Q: What does MACE-MPA-0 (machine-learned potential) give for Dy2O2Se (P-3m1) (remark: without LO-TO splitting)?
A: The top optical phonon is 415 cm-1.

Q: What does r²SCAN give for C1 Sc8 Si5 (I-4, #82) (remark: without LO-TO splitting)?
A: The top optical phonon is 417 cm-1.

Q: What does r2SCAN+D3(BJ) give for Ge1 In1 S3 (P-31m, #162) (remark: without LO-TO splitting)?
A: The top optical phonon is 393 cm-1.

Task: estimate the PBEsol result for ordered Cd0.75Hg0.25S0.25Te0.75 (R3m, #160) (remark: without LO-TO splitting).
Answer: top optical phonon 261 cm-1

Q: What does PBEsol give for ordered Mg0.75Hg0.25S0.5Te0.5 (P3m1, #156) (remark: without LO-TO splitting)?
A: The top optical phonon is 357 cm-1.

Q: What does r2SCAN+D3(BJ) give for K2TeO4 (I4/mmm) (remark: without LO-TO splitting)?
A: The top optical phonon is 735 cm-1.

Q: What does PET-OMat-S (machine-learned potential) give for Co1 Pt1 Ru1 W1 (Pmmm, #47) (in the WRuCoNi lattice) (remark: without LO-TO splitting)?
A: The top optical phonon is 266 cm-1.

Task: estimate the PBEsol result for CaIn2GaAl (I-4m2) (remark: without LO-TO splitting).
Answer: top optical phonon 234 cm-1

Task: estimate the PET-OMat-S (machine-learned potential) result for Co4 Ni1 Pt1 (P6/mmm, #191) (3 GPa) (remark: without LO-TO splitting).
Answer: top optical phonon 287 cm-1

Task: estimate the HSE12s result for LaSn2Sb (P4/mmm) (remark: without LO-TO splitting).
Answer: top optical phonon 141 cm-1

Task: estimate the r²SCAN result for Heusler Co2MnGa (+4.5% uniaxial deformation along [111]) (remark: without LO-TO splitting).
Answer: top optical phonon 278 cm-1
In experiments on Co2MnGa (Fm-3m), the highest zone-centre phonon is 260 cm⁻¹ (film, room-temperature infrared reflectance and transmittance).

Q: What does PET-OMat-S (machine-learned potential) give for EuPtSn2Si (I4mm) (remark: without LO-TO splitting)?
A: The top optical phonon is 370 cm-1.

Task: estimate the LDA result for Cu1 K1 Te1 (Cmcm, #63) (remark: without LO-TO splitting).
Answer: top optical phonon 298 cm-1

Q: What does PBEsol give for Si1 Ta1 Ti1 (I4/mmm, #139) (remark: without LO-TO splitting)?
A: The top optical phonon is 413 cm-1.

Task: estimate the SevenNet-0 (machine-learned potential) result for Sr3CaBr8 (I4/mmm) (remark: without LO-TO splitting).
Answer: top optical phonon 136 cm-1

Q: What does PBEsol give for Ge3 P4 (P-43m, #215) (remark: without LO-TO splitting)?
A: The top optical phonon is 358 cm-1.

Task: estimate the HISS+SOC result for As1 Ba1 Ge1 Rh2 (I4mm, #107) (remark: without LO-TO splitting).
Answer: top optical phonon 276 cm-1

Q: What does r²SCAN give for Co2 Zn1 Zr1 (Fm-3m, #225) (remark: without LO-TO splitting)?
A: The top optical phonon is 245 cm-1.

Task: estimate the PBEsol result for Al3 C1 Co8 (P422, #89) (remark: without LO-TO splitting).
Answer: top optical phonon 547 cm-1

Task: estimate the PBEsol result for RuPSe (P21/c) (at 3 GPa) (remark: without LO-TO splitting).
Answer: top optical phonon 403 cm-1

Task: estimate the r²SCAN result for Cu1 O3 V1 (Cmcm, #63) (remark: without LO-TO splitting).
Answer: top optical phonon 990 cm-1

Task: estimate the PBEsol result for Al1 B2 N2 P1 (I-4m2, #119) (5 GPa) (remark: without LO-TO splitting).
Answer: top optical phonon 955 cm-1

Task: estimate the r²SCAN result for YNi4Sn (Cmmm) (on the lattice of YNi4Ge) (remark: without LO-TO splitting).
Answer: top optical phonon 381 cm-1

Q: What does r²SCAN give for ordered Mg0.8Zn0.2S0.4Se0.6 (Imm2, #44) (-1.5% biaxial strain parallel to (001)) (remark: without LO-TO splitting)?
A: The top optical phonon is 374 cm-1.

Task: estimate the MACE-MPA-0 (machine-learned potential) result for Ni2AuSn (Fm-3m) (remark: without LO-TO splitting).
Answer: top optical phonon 162 cm-1

Q: What does PBEsol give for In1 Lu1 Mg2 Y2 (P-3m1, #164) (-1.5% biaxial strain parallel to (0001)) (remark: without LO-TO splitting)?
A: The top optical phonon is 240 cm-1.

Task: estimate the PBEsol result for As1 Pd1 Rh1 (P4/nmm, #129) (remark: without LO-TO splitting).
Answer: top optical phonon 296 cm-1

Q: What does MACE-MPA-0 (machine-learned potential) give for quaternary Heusler MnCoNiSn (F-43m) (-1% biaxial strain in the (001) plane) (remark: without LO-TO splitting)?
A: The top optical phonon is 208 cm-1.

Q: What does HSE06 give for Fe1 Ni1 Pt2 (P4/mmm, #123) (-0.5% biaxial strain parallel to (001)) (remark: without LO-TO splitting)?
A: The top optical phonon is 246 cm-1.

Q: What does HSE06 give for Mg1 Pb1 Y1 Zn2 (I-4m2, #119) (remark: without LO-TO splitting)?
A: The top optical phonon is 255 cm-1.

Q: What does r²SCAN give for Al1 Cd1 Sb1 Se1 (R3m, #160) ((0001) in-plane biaxial strain of -3%, no out-of-plane cell relaxation) (remark: without LO-TO splitting)?
A: The top optical phonon is 362 cm-1.

Q: What does PBEsol give for Fe5 Sn1 (Cmmm, #65) (in the Fe5Ge lattice) (remark: doubtful: it relaxed to a cell whose proportions differ from the given one's by over 8%; without LO-TO splitting)?
A: The top optical phonon is 398 cm-1.